Computed values

compound	space group	case	functional	remark	result	observed
Na3YIn2S6	C2/m, no. 12	-	DFT-r2SCAN	-	volume 22 Å³ per atom	-
zinc-blende ZnS	-	-	DFT-PBE	-	shear modulus (Hill average) 33.74 GPa; Young's modulus (Hill average) 87.18 GPa; elastic constant C11 98.37 GPa; elastic constant C12 55.48 GPa; elastic constant C44 45.73 GPa; Poisson's ratio (Hill average) 0.292	shear modulus 31.5 GPa (cubic), Young's modulus 75 GPa (zincblende), C11 104.6 GPa (cubic, 293 K), C12 64.6 GPa (sphalerite, single crystal, 298 K), C44 46.13 GPa (cubic, single crystal, 298 K, constant E), Poisson's ratio 0.31 (sphalerite)
GaBNSb	P3m1	(11-20) surface, 3.4 Å film	PET-OMAD-S (machine-learned potential)	-	surface energy 0.2 J/m²	-
yttrium orthotantalate (YTaO4)	P21, no. 4	nitrogen incorporated on the oxygen sublattice (site 2 of 4), on 1 of 16 sublattice sites	DFT-PBE	-	lattice constant a 5.189 Å; lattice constant b 5.238 Å; lattice constant c 5.478 Å; mean distance from the doped site to its 2 nearest neighbours 2.079 Å; change in volume per atom 1.104 %	-
La2GaAlO6(11-20)	R-3, no. 148	slab thickness = 5.4 Å	DFT (LDA)	-	surface energy 1.3 J/m²	-
chalcopyrite-type zinc tin diphosphide(110)	-	slab thickness = 6.0 Å	rev-vdW-DF2	doubtful: it includes the strain energy of another functional's geometry	surface energy 0.9 J/m²	-
marcasite FeS2	Pnnm	neutral Fe vacancy, 24-atom cell	DFT-PBE	-	mean outward shift of the defect site's first shell of neighbours 0.057 Å; largest shift of a host atom 0.086 Å	-
ilmenite cadmium metastannate	R-3, no. 148	neutral tin-site vacancy, 40-site supercell, all Δμ = 0 relative to the elemental phases	SevenNet-l3i5 (machine-learned potential)	-	defect formation energy 10.0 eV	-
copper (Cu)	Fm-3m, no. 225	-	DFT-PBEsol	-	volume 11 Å³ per atom	volume 11.49 Å³/atom (180 K, diffraction)
HfSSe	P-3m1	sheet, 3 layers	DFT-PBE	doubtful	electron affinity 5.2 eV	-
SnMoSe4	P21/m	-	PBE+D3(BJ)	-	mean distance from Se to its 3 nearest neighbours 2.640 Å	-
ThRu2Ge2(100)	I4/mmm, no. 139	slab thickness = 8.5 Å	r2SCAN+D3(BJ)+SOC	doubtful: it includes the strain energy of another functional's geometry	surface energy 2.3 J/m²	-